Calculated properties

DFT-r2SCAN gives cubic BaFeO3 (Pm-3m) a volume per atom of 12.2 Å3/atom. Experiment gives BaFeO3 (R3m) a volume of 13.08 Å³/atom (293 K, diffraction).

HISS gives ordered K0.5Li0.5CuBr2 (I222) (uniaxially strained by -1% along [010]) a theoretical direct gap E_g,dir of 5.140 eV.

BEEF-vdW gives Nb2NiRu (P4/mmm) (with the lattice vectors of W2RuNi) a N(E) within ~0.2 eV of E_F of 0.849 states/eV per atom, a mean Fermi speed of 5.252 10⁵ m/s and a max. atomic spin moment m_s of 0.000 μ_B.

DFT-HSE06 predicts that CaPbSr2Te4 (P2/m) has a theoretical bandgap of 2.76 eV.

r²SCAN+rVV10 predicts that spinel cadmium indate (ε_biax = -1.2% in the (111) plane) has a volume per atom of 13.6 Å3/atom. Experimentally, unstrained CdIn2O4 (Fd-3m) has a volume of 13.75 Å³/atom (diffraction).

AM05 predicts that BiTi2 (I4/mmm) has a N(E) within ~0.2 eV of E_F of 1.240 states/eV per atom.

DFT-PBEsol predicts that Ga5N4P (R3m) has a lowest zone-centre optic mode frequency (negative when imaginary) of 63.39 cm^-1.

PET-OMat-S (machine-learned potential) predicts that Al3Rh2Ti (P4/mmm) has a lowest zone-centre optic mode frequency (negative when imaginary) of 108.4 cm^-1.

MACE-MPA-0 (machine-learned potential) predicts that ordered AlP0.25Sb0.75 (I-42m) has a volume per atom of 27.1 Å3/atom.

LDA (VWN) gives YLaInSn (F-43m) (on the lattice of CaLaInSn) a N(E) within ~0.2 eV of E_F of 0.852 states/eV per atom and a mean Fermi speed of 4.069 10⁵ m/s.

PET-OMAD-S (machine-learned potential) predicts that Cu2HgIr (P4/mmm) (with the lattice vectors of Cu2IrZn) (remark: without LO-TO splitting) has a highest Γ-point phonon frequency of 270 cm^-1.

DFT-HSE06 predicts that ordered Mg0.5Cd0.5Se0.5S0.5 (Pmm2) (-2.25% biaxial strain parallel to (001), zero out-of-plane strain) has a theoretical direct gap E_g,dir of 1.973 eV, a strain energy of 11.91 meV atom⁻¹ and a mean biaxial stress (tension positive) of -4.379 GPa.

PET-OMat-S (machine-learned potential) predicts that Co4Mn3Sn (I4/mmm) has a volume per atom of 12.4 Å3/atom.

DFT-r2SCAN predicts that CoMnN2Zn6 (I4/mmm) (remark: doubtful: the cell isn't fully relaxed) has a magnetic moment per atom of 0.37 Bohr magnetons per atom.

HSE06+D3(BJ) gives H4S3SeSr2 (Cm) a theoretical bandgap of 4.16 eV.

HSE06+D3(BJ) predicts that 3R-tantalum diselenide (pressure: 6 GPa) has a theoretical bandgap of 0.00 eV. In the lab, TaSe2 (R3m) at ambient pressure shows a band gap of 0 eV (a metal, no gap).